Calculated properties

bcc lithium by LDA (VWN) -> density of states within about 0.4 eV of the Fermi energy 0.498 states/eV per atom
2H-SSeW (space group P6_3mc, no. 186) by LDA -> calculated band gap 0.7 eV [experiment: SSeW (P3m1): optical gap = 1.89 eV (film, 1 layer, 4 K, reflectance contrast and photoluminescence)]
As2K2Pd (space group Cmcm, no. 63) by PBE -> cell parameter a 6.547 angstrom, cell length b 14.60 angstrom, lattice parameter c 6.078 angstrom, theoretical density 3.824 g/cm3, average nearest-neighbor distance 2.847 angstrom, minimum atomic pair distance r_min 2.440 angstrom [experiment: a = 6.536, b = 14.121, c = 6.025 Å (on the paper's own axes)]
zirconium ditelluride (space group P-3m1, no. 164), isolated sheet, layer count 3 by PBE+D3(BJ) -> density of states within about 0.2 eV of the Fermi energy 0.329 states/eV per atom
Ba2AgSb (space group Fm-3m), Cd substituting for Ag, 1 in 8 by r2SCAN -> cell parameter a 8.347 angstrom, average of the 8 shortest interatomic distances from the doping site 3.682 angstrom, change in cell volume per atom 0.619 %
Mo3Te8W (space group Pm, no. 6), Se replacing Te (site 1 of 8), on 1 of 16 sublattice sites by r²SCAN+D3(BJ) -> cell parameter a 6.300 angstrom, cell length b 3.470 angstrom, lattice parameter c 14.12 angstrom, average of the 3 shortest interatomic distances from the doping site 2.525 angstrom, change in cell volume per atom -0.791 %
NbNi3 (space group Pmmn, no. 59) by optB86b-vdW (remark: doubtful: it includes the strain energy of another functional's geometry) -> ΔEf -0.3 eV atom⁻¹ [experiment: formation enthalpy = -0.33 eV per atom (give or take 0.049, by calorimetry)]
SnGeSe2 (space group Pmc21), sheet, 1 layer by PBE (remark: doubtful) -> IP 4.4 eV
(11-20) IrPd surface (space group R-3m, no. 166), 6.8 Å thin film by PET-OMat-S (machine-learned potential) -> γ_surf 2.1 J/m^2
WC-type NbN (space group P-6m2), neutral O interstitial, under -0.5% of biaxial strain in the (0001) plane, 36-atom cell by PBE -> max. displacement of host atoms 0.151 angstrom
Ni2GeSi (space group Pmc21), (010) surface, 16.8 Å film by LDA -> density of states within about 0.2 eV of the Fermi energy 0.412 states/eV per atom
GeHf3O8 (space group C2, no. 5), neutral O monovacancy (site 2 of 4), 24-atom host supercell, chemical potentials taken from the elemental phases by PBEsol -> defect formation energy 6.3 eV